DFT results

## SnFe<sub>5</sub> in P-3m1, no. 164
v2-sregTM results
average DOS within approximately ±0.2 eV of the Fermi level: 0.682 states/eV per atom
degree of spin polarisation around E<sub>F</sub>: -27.00 %
maximum site-projected spin moment: 2.478 μ_B

## RuMnTa<sub>2</sub> in P4/mmm, no. 123
PET-OMat-S (machine-learned potential) results
mean atomic volume: 15.1 A^3/atom

## Zn<sub>4</sub>AuHf in P6/mmm, no. 191, under uniaxial strain of -2.4% in the [0001] direction
TPSS results
average DOS within approximately ±0.2 eV of the Fermi level: 0.351 states/eV per atom

## ZrHfO<sub>4</sub> in I4<sub>1</sub>/amd, no. 141
DFT-r2SCAN results
computed bandgap energy: 4.03 eV

## C10H4F3NO2S in P21/c
r2SCAN+D3(BJ) results
a: 5.949 Å
cell length b: 21.75 Å
c: 8.692 Å
D<sub>calc</sub>: 1.876 g/cm^3
mean distance to the closest neighbouring atom: 1.266 Å
conventional-cell β: 125.3 °
experimental value: a = 6.012 Å (single crystal, 120 K, single-crystal X-ray diffraction, on the paper's own axes)

## W<sub>6</sub>Mo in C2/m, no. 12
DFT-PBEsol results
mean atomic volume: 15.6 A^3/atom

## C6Cl2N2S4 in P21/c, at 6 GPa
rVV10 results
CBM effective mass: 0.81 m_0

## Ti<sub>3</sub>Si in Fm-3m, no. 225
HISS results
computed bandgap energy: 0.00 eV

## γ-Ni, under uniaxial strain of +1.5% in the [111] direction
MACE-MPA-0 (machine-learned potential) results
strain energy per atom: 2.511 meV atom⁻¹
axial stress under uniaxial loading (tensile positive): 4.881 GPa

## Pb<sub>3</sub>BaS<sub>4</sub> in Cmmm, no. 65
DFT-PBEsol results
Debye temperature (elastic): 226.7 K

## TiNbO4 in I-4m2
DFT-PBEsol results
mean atomic volume: 12.1 A^3/atom

## BiWN3 in R3c
DFT-HSE06 results
computed smallest direct gap: 2.316 eV

## B27 FeB
DFT-r2SCAN results
mean atomic volume: 8.1 A^3/atom
experimental value: volume = 8.23 Å³/atom (300 K, diffraction)

## CsNa2As in Pmmn
MACE-MPA-0 (machine-learned potential) results
ΔE<sub>f</sub>: -0.38 eV per atom

## TiW2Al5 in P4/mmm, -0.5% uniaxial strain along [110]
BEEF-vdW results
mean atomic volume: 15.4 A^3/atom

## Ga<sub>4</sub>B<sub>3</sub>N<sub>7</sub> in R3m, no. 160
DFT-PBEsol results
bulk modulus K: 235 GPa

## PtCu in Pmma, no. 51
DFT-HSE06 results
ΔE<sub>f</sub>: -0.16 eV per atom

## PbCuYS<sub>3</sub> in P2<sub>1</sub>/m, no. 11
DFT-HSE06 results
average Pb-site bond length (3 nearest neighbors): 3.025 Å

## Zn<sub>2</sub>Hg<sub>2</sub>S<sub>3</sub>Te in P4mm, no. 99
DFT-r2SCAN results
D<sub>calc</sub>: 7.100 g/cm^3
mean distance to the closest neighbouring atom: 2.486 Å
a: 3.701 Å
c: 12.91 Å
average first-shell bond length around the Zn site: 2.646 Å

## AlIn<sub>2</sub>N<sub>3</sub> in Cm, no. 8
DFT-PBEsol results
hole eff. mass (directional harmonic avg.): 0.242 m_0

## Ru<sub>4</sub>ZrMg<sub>2</sub>Ge in P4/mmm, no. 123
SOGGA results
mean atomic volume: 14.7 A^3/atom

## Zn<sub>2</sub>Mg<sub>2</sub>S<sub>3</sub>Se in R3m, no. 160
PET-OMAD-S (machine-learned potential) results
ΔE<sub>f</sub>: -1.04 eV per atom

## Al<sub>4</sub>GaSc<sub>3</sub>N<sub>8</sub> in Cm, no. 8
DFT-r2SCAN results
mean atomic volume: 11.9 A^3/atom

## RhAuGeS<sub>4</sub> in Imma, no. 74, under biaxial strain of -2.25% in the (100) plane
DFT-HSE06 results
remark: doubtful: two programs disagree under PBEsol
strain energy per atom: 11.47 meV atom⁻¹

## In<sub>2</sub>Er<sub>2</sub>La<sub>2</sub>O in I4/mmm, no. 139
SevenNet-l3i5 (machine-learned potential) results
bulk modulus K: 65 GPa

## SnB<sub>2</sub>O<sub>3</sub>F<sub>2</sub> in P31m, no. 157
DFT-r2SCAN results
computed smallest direct gap: 5.195 eV

## CdCaBaSb<sub>2</sub> in Cmc2<sub>1</sub>, no. 36, under uniaxial strain of +2% in the [100] direction
M11 results
computed smallest direct gap: 5.335 eV

## RhMgCa<sub>2</sub>O<sub>6</sub> in R-3, no. 148
SevenNet-l3i5 (machine-learned potential) results
remark: without LO-TO splitting
highest Γ-point phonon frequency: 658 cm-1

## NiW<sub>3</sub>VSi<sub>7</sub> in Pmm2, no. 25
PET-OMat-S (machine-learned potential) results
remark: without LO-TO splitting
highest Γ-point phonon frequency: 398 cm-1

## AlGa<sub>2</sub>As<sub>3</sub> in I-4m2, no. 119, under biaxial strain of +2.4% in the (001) plane
PET-OMat-S (machine-learned potential) results
remark: without LO-TO splitting
highest Γ-point phonon frequency: 350 cm-1

## Fe<sub>2</sub>RuSr<sub>3</sub>O<sub>9</sub> in P-3m1, no. 164
DFT-HSE06 results
total magnetic moment per atom: 0.80 Bohr magnetons per atom

## Zn<sub>4</sub>Pb<sub>3</sub>S<sub>7</sub> in Cm, no. 8
DFT-HSE06 results
average first-shell bond length around the S site: 2.420 Å